First-principles data

DFT (PBE) gives InNbC2 (P63mc) a mean distance to the nearest neighbour of 2.062 Å, a lattice constant a of 3.563 Å and a lattice constant c of 11.38 Å.

HSE06 hybrid DFT gives PbCdSe2 (R-3m) (1 GPa) a calculated smallest direct gap of 1.324 eV.

DFT (PBE) predicts that HfZrO4 (P-4m2) (remark: without LO-TO splitting) has a highest zone-center phonon of 640 cm-1.

revPBE gives Ir5Ni3Ge4 (Pmm2) (4 GPa) a density of states within about 0.4 eV of the Fermi level of 0.571 states/eV per atom.

DFT (PBEsol) predicts that Cd4SSe3 (Pm) has a volume of 27.4 Å³/atom.

LAK gives hexagonal germanium dioxide an electron effective mass of 0.39 m_e.

DFT (PBEsol) gives Ba5Cl2Br8 (P4/n) (remark: without LO-TO splitting) a highest zone-center phonon of 183 cm-1.

GFN1-xTB (tight binding) gives W2Mo2SSe7 (P3m1) (ε_biax = -1.5% in the (0001) plane) a volume of 18.6 Å³/atom.

rigid-ion Morse (force field) gives alpha-cristobalite silica (P41212) a volume of 13.3 Å³/atom. In experiments on SiO2 (P41212), the volume is 14.27 Å³/atom (296 K, diffraction).

DFT (PBEsol) gives Ca2LaNbO6 (Pmm2) a density of 4.000 g/cm³, a mean distance to the nearest neighbour of 2.042 Å, a lattice constant a of 3.887 Å, a lattice constant b of 7.766 Å, a lattice constant c of 5.610 Å and a mean distance from the La site to its 5 nearest neighbours of 2.305 Å.

DFT (PBEsol) predicts that B1 titanium carbide (-1% uniaxial deformation along [001]) has a volume of 9.9 Å³/atom. When unstrained TiC (Fm-3m) is measured, the volume is 10.13 Å³/atom (diffraction).

DFT-LDA predicts that TlIn3SbBi3 (Amm2) (ε_biax = -1.5% in the (001) plane) (remark: doubtful) has a density of states within about 0.2 eV of the Fermi level of 0.300 states/eV per atom.

DFT-LDA predicts that CuIn (Pm-3m) (remark: doubtful: it includes the strain energy of another functional's geometry) has a formation energy of 0.14 eV/atom.

DFT (PBE) predicts that Ba2SrTi3O9 (P4mm) (ε_biax = +0.5% in the (100) plane) has a volume of 13.2 Å³/atom.

B3PW91 gives tetragonal GeS2 (I-42d) a calculated smallest direct gap of 3.885 eV.

PBE+D2 predicts that zirconium monosilicide (Cmmm) (remark: doubtful: it relaxed to a cell whose proportions differ from the given one's by over 8%) has a formation energy of -0.52 eV/atom. As measured, ZrSi (FeB type, Pnma) has a formation enthalpy of -0.802 eV/atom (298 K).